DFT results

Calculations on TiRu2IrO8 in P2/m with DFT (PBE) yield an atomic volume of 10.8 Å³ per atom.
With PET-OMAD-S+D3(BJ) (machine-learned potential), we obtain for NaLi3InVO6 in P1 an atomic volume of 11.7 Å³ per atom.
With DFT (PBE), we obtain for FeNi in R-3m an atomic volume of 11.3 Å³ per atom. In experiments on FeNi (P4/mmm), the volume is 11.49 Å³/atom (diffraction).
Calculations on ordered ZnS0.4Se0.4Te0.2 in R3m with Stillinger-Weber (force field) yield an atomic volume of 22.9 Å³ per atom.